First-principles data

| Compound | Symmetry | System | Functional | Remark | Result | experiment |
|---|---|---|---|---|---|---|
| La2InFeO6 | R-3 | - | r2SCAN | not the ground state | magnetic moment 0.5 Bohr magnetons per atom | - |
| MgPt2Al | P4/mmm | - | PET-OMAD-S (machine-learned potential) | without LO-TO splitting | highest Γ-point phonon frequency 336 cm-1 | - |
| monoclinic lanthanum niobate | - | under biaxial strain of +1.2% in the (001) plane | PET-OMAD-S (machine-learned potential) | - | strain energy Es 1.723 meV atom⁻¹; average of the two in-plane principal stresses (tension taken as positive) 1.569 GPa | - |
| chalcopyrite MgSiN2 | I-42d | - | evGW0@r2SCAN | - | calculated minimum vertical band gap 5.270 eV | MgSiN2 (Pna21): smallest direct gap = 6.35 eV (film, optical transmittance) |
| LiZrRhGe | F-43m | - | LMBJ | doubtful | effective mass of electrons 4.59 m_e | - |
| LiCdSBr | P3m1 | - | LDA | without LO-TO splitting | highest Γ-point phonon frequency 403 cm-1 | - |
| ordered InP0.25As0.75 | Amm2 | - | PBEsol | without LO-TO splitting | highest Γ-point phonon frequency 296 cm-1 | - |
| Na2AgP | Cmcm | - | PET-OMAD-S+D3(BJ) (machine-learned potential) | - | formation energy from the elements -0.3 eV atom⁻¹ | - |
| Sr3Ag2Mg2P4 | P-3m1 | - | r2SCAN+SOC | - | V/N 23 Å³/atom | - |
| ZrTa3C4 | Cmmm | - | PBEsol | - | V/N 11 Å³/atom | - |
| ordered Mg0.25Cd0.25Hg0.5S | Cm | - | HSE06 | - | V/N 25 Å³/atom | - |
| Ca2LaBiO6 | C2/m | - | MGGAC | - | reciprocal of the direction-averaged inverse hole effective mass 1.674 m_e | - |
| In2LuAlSe4S2 | P1 | - | MACE-MPA-0+D3(BJ) (machine-learned potential) | - | polycrystalline shear wave velocity 2.027 km s⁻¹; Debye temperature ΘD from the average sound velocity 238.3 K | - |
| K2TaSBr5 | I4mm | - | r2SCAN | - | V/N 31 Å³/atom | - |
| Ag2HgCl2Br2 | C2 | applied [001]–[010] shear of +1.12% | evGW@r2SCAN | - | calculated bandgap energy 3.6 eV | - |
| Ti3ZnCu2Ga6 | C2/m | - | r2SCAN | - | DOS near EF (about ±0.4 eV) 0.342 states/eV per atom; highest phonon frequency at q = 0 for the cell used in the calculation 300.7 cm-1; mixing energy relative to TiZnGa2 and TiCuGa2 in the P4/mmm structure -8.858 meV atom⁻¹ | - |
| AlPSe4 | I-4 | - | PBEsol | - | formation energy from the elements -0.4 eV atom⁻¹ | - |
| NbRhIr2 | P4/mmm | - | PBEsol | - | electrical resistivity at 300 K 8 uOhm cm | - |
| SrCO3 | C2/m | - | MS-PBEl | - | ΔE relative to R3m 0.45 meV atom⁻¹ | - |
| palladium (Pd) | R-3m | - | PBEsol | doubtful | mean Fermi speed 2.339 10⁵ m/s | - |
| BaGeF4 | Amm2 | - | EV93 | - | average high-frequency dielectric constant 2.560; static refractive index n(0) averaged over directions 1.600 | - |
| RbCu2VS4 | Ama2 | applied [100]–[010] shear of +4.5% | HSE06 | - | calculated bandgap energy 2.2 eV | unstrained RbCu2VS4 (Ama2): band gap = 1.45 eV (optical measurement) |
| ordered AlP0.75As0.25 | P-4m2 | uniaxial strain ε = +0.8% along [100] | PET-OMat-S (machine-learned potential) | - | V/N 22 Å³/atom | - |
| Mg2Y3Sc | P4/mmm | uniaxial strain ε = +3% along [100] | HSE06 | - | V/N 29 Å³/atom | - |